With r2SCAN+rVV10, we obtain for InAl3BAs5 [R3m] (remark: doubtful: it includes the strain energy of another functional's geometry) an energy of formation of -0.28 eV per atom.
With PET-OMat-S (machine-learned potential), we obtain for wurtzite GeC [P63mc] (-0.75% biaxial strain in the (0001) plane) an energy relative to the unstrained cell of 1.931 meV/atom and a mean in-plane stress, positive in tension of -3.421 GPa.
With AM05+U, we obtain for YAuTe2 [P-3m1] (remark: doubtful: the cell is unstable against strain in DFT) an elastic constant C11 of 82.75 GPa, an elastic constant C12 of 44.33 GPa, an elastic constant C13 of 51.05 GPa, an elastic constant C33 of 109.8 GPa and an elastic constant C44 of 2.18 GPa.
Calculations on RuAl3 [P63/mmc, hexagonal] with SCAN (remark: doubtful: it includes the strain energy of another functional's geometry) yield an energy of formation of -0.64 eV per atom.
With GGA-PBEsol, we obtain for Na2FeH4 [Fmmm] (spins 120° spiral) a density of states within about 0.4 eV of the Fermi level of 0.603 states/eV per atom, a largest spin moment on one atom of 0.000 μB and an energy relative to the parallel start of 57.38 meV per Fe atom.
Calculations on Ti3Pt3Si2Ge [P-6, hexagonal] with GGA-PBEsol yield a calculated band gap of 0.00 eV.
With r2SCAN+rVV10, we obtain for CrCo2 [Cmcm, orthorhombic] a calculated band gap of 0.00 eV.
With HSE, we obtain for ZrTi2PtSi4 [Pm, monoclinic] (remark: doubtful: it includes the strain energy of another functional's geometry) an energy of formation of -0.67 eV per atom.
With r²SCAN, we obtain for Hf2ZrGeO8 [Cmmm] a volume of 11.7 Å³ per atom.
With r²SCAN, we obtain for CrMnAs2 [Pmn21, orthorhombic] (+1% (100) biaxial strain, out-of-plane dimension fixed) a density of states within about 0.2 eV of the Fermi level of 0.624 states/eV per atom, a spin polarisation near the Fermi level of -17.68 % and a largest spin moment on one atom of 2.696 μB.
With HSE, we obtain for Rb4ZnCdSiSn [Cm, monoclinic] an energy of formation of -0.09 eV per atom.
With optB88-vdW, we obtain for Ca2Rh [I4/mcm, tetragonal] a density of states within about 0.2 eV of the Fermi level of 0.576 states/eV per atom and an energy relative to the Fm-3m structure of -93.31 meV/atom.
In the lab, ZnGeP2 (chalcopyrite, I-42d) shows a refractive index of 3.09. With HSE, we obtain for ZGP [Pmm2, orthorhombic] an onset of strong absorption (10 per μm) of 2.546 eV, a reflectance at 589 nm of 29.20 %, a refractive index at 589 nm of 3.336, an extinction coefficient at 589 nm of 0.217, a refractive index at 193 nm of 2.205 and an extinction coefficient at 193 nm of 2.699.
With DD-RSH-CAM, we obtain for Cd2Ge3O8 [C2/m] a calculated band gap of 4.93 eV.
With r²SCAN, we obtain for Sc2InN [R-3m, rhombohedral] a volume of 17.2 Å³ per atom.
With MS-PBEl, we obtain for MoPtGa [Cmmm, orthorhombic] (+1% [100] uniaxial strain) a density of states within about 0.2 eV of the Fermi level of 0.570 states/eV per atom.
In experiments on C26H8Br2F14N2O4 (P-1) at ambient pressure, the volume is 11.57 Å³/atom (100 K, diffraction). Calculations on C26H8Br2F14N2O4 [P-1] (at 1 GPa) with r2SCAN+rVV10 yield a volume of 10.4 Å³ per atom.
Calculations on Sr2TaNbN2O4 [P4cc, tetragonal] (pressurized to 5 GPa) with r²SCAN yield a mean electron mass of 0.57 electron masses.
With GGA-PBEsol, we obtain for B11 TiAu (-2% biaxial strain parallel to (001)) a density of states within about 0.2 eV of the Fermi level of 0.488 states/eV per atom, a mean Fermi velocity of 4.228 10⁵ m/s and a mean in-plane stress, positive in tension of -3.397 GPa.
With r²SCAN, we obtain for Ba2FeF6 [I4/mmm, tetragonal] an energy of formation of -3.60 eV per atom.
With r²SCAN, we obtain for InNiSb [F-43m, cubic] a bulk modulus of 94 GPa.
Calculations on germyl chloride [Cmc21, orthorhombic] (pressurized to 2 GPa) with HSE06+D3 yield a calculated smallest direct gap of 6.116 eV.
With MACE-MPA-0 (machine-learned potential), we obtain for NiAu2 [Cmmm] (Amm2 order) an energy of formation of 0.11 eV per atom.
Experimentally, unstrained Kr (solid, Fm-3m) has a band gap of 11.7 eV (20 K, optical absorption). With LDA, we obtain for Kr [P63/mmc] (-1% uniaxial strain along [1-100]) a calculated band gap of 6.83 eV.
With GGA-PBEsol, we obtain for CoAu3C6N6 [P-31m] (remark: doubtful: two programs disagree under PBEsol) a hole mass (harmonic mean over directions) of 0.678 m_e.
Calculations on TiAg6Al [Pmm2, orthorhombic] with MGGAC yield a reflectance at 589 nm of 63.06 %, a refractive index at 589 nm of 3.219, an extinction coefficient at 589 nm of 4.131, a refractive index at 193 nm of 1.110 and an extinction coefficient at 193 nm of 1.692.
Measurements on HfN (Fm-3m) find a C44 of 150 GPa (rock salt), a Poisson's ratio of 0.25 (cubic) and a Debye temperature of 421 K (calorimetric). Calculations on delta-hafnium mononitride with r²SCAN yield an elastic constant C44 of 130.4 GPa, a Poisson's ratio (Hill average) of 0.255, a longitudinal speed of sound in a polycrystal of 6.109 km/s, a transverse speed of sound in a polycrystal of 3.502 km/s and an elastic Debye temperature of 513.5 K.
With GGA-PBEsol, we obtain for Rb2Ga2As2O [C2/m, monoclinic] an energy of formation of -0.86 eV per atom.
With r²SCAN, we obtain for TaPt2Pd [Pmmn, orthorhombic] (+0.8% biaxial strain parallel to (001)) a lattice constant a of 4.613 Å, a lattice constant b of 5.605 Å, a lattice constant c of 4.836 Å, a density of 18.00 g/cm³, a mean distance to the nearest neighbour of 2.759 Å and a shortest distance from Ta to its first shell of neighbours of 2.756 Å.
Calculations on TaHf7N4 [P3m1, trigonal] (-1.6% biaxial strain parallel to (0001)) with r²SCAN yield a volume of 14.8 Å³ per atom.
With r²SCAN, we obtain for MnRh2Cd4 [P4/mmm, tetragonal] a density of states within about 0.4 eV of the Fermi level of 0.444 states/eV per atom and a largest spin moment on one atom of 4.277 μB.
With WC, we obtain for Ca5Pt2Sn [I4/mcm] (remark: doubtful: it includes the strain energy of another functional's geometry) an energy of formation of -0.82 eV per atom.